Q: What does HSE give for Pb2CdSn2Te5 (space group R-3m)?
A: The calculated least direct gap is 0.78 eV.

Q: What does HSE give for CsNbF6 (space group R-3)?
A: The calculated least direct gap is 7.71 eV.

Task: estimate the HSE result for ClSY (space group Pmmn).
Answer: calculated least direct gap 3.93 eV

Q: What does HSE give for rhombohedral Bi2Te3 (space group R-3m)?
A: The calculated least direct gap is 0.86 eV.
In experiments on it, the smallest direct gap is 0.18 eV.

Q: What does HSE give for Tl3I2Br (space group Cmmm)?
A: The calculated least direct gap is 2.42 eV.

Task: estimate the HSE result for BrN₃Rb₂ (space group R3̄m).
Answer: calculated least direct gap 5.12 eV

Task: estimate the HSE result for KIrSe₂ (potassium iridium selenide) (space group R3̄m).
Answer: calculated least direct gap 2.12 eV

Task: estimate the r²SCAN result for F₆NaSb (space group P312).
Answer: calculated least direct gap 6.28 eV

Task: estimate the HSE06+D3 result for KZnSb (potassium zinc antimonide) (space group Pnma).
Answer: calculated least direct gap 1.02 eV, density 5.04 g/cm³ and energy above competing phases -96 meV/atom

Task: estimate the HSE result for RbFeSeS (space group Immm).
Answer: calculated least direct gap 2.27 eV

Q: What does HSE give for Cs₂HfCl₆ (cesium hafnium chloride) (space group P3̄m1)?
A: The calculated least direct gap is 5.55 eV.
Measurements on Cs2HfCl6 (Fm-3m) find an optical gap of 5.6 eV (powder, photoluminescence excitation maximum of the intrinsic 375 nm emission).

Task: estimate the HSE result for LiTbTe₂ (lithium terbium telluride) (space group I4₁/amd) (remark: 4f levels left out).
Answer: calculated least direct gap 1.48 eV

Task: estimate the r²SCAN result for Ba3W2O9 (space group R-3m).
Answer: calculated least direct gap 3.18 eV

Q: What does HSE give for BaYAgS₃ (barium yttrium silver sulfide) (space group C2/m)?
A: The calculated least direct gap is 1.91 eV.

Q: What does rev-vdW-DF2 give for F₆Hg₃Po (space group P1)?
A: The calculated least direct gap is 2.22 eV.

Task: estimate the HSE result for PbBe₂N₂ (lead beryllium nitride) (space group I4/mcm).
Answer: calculated least direct gap 0.70 eV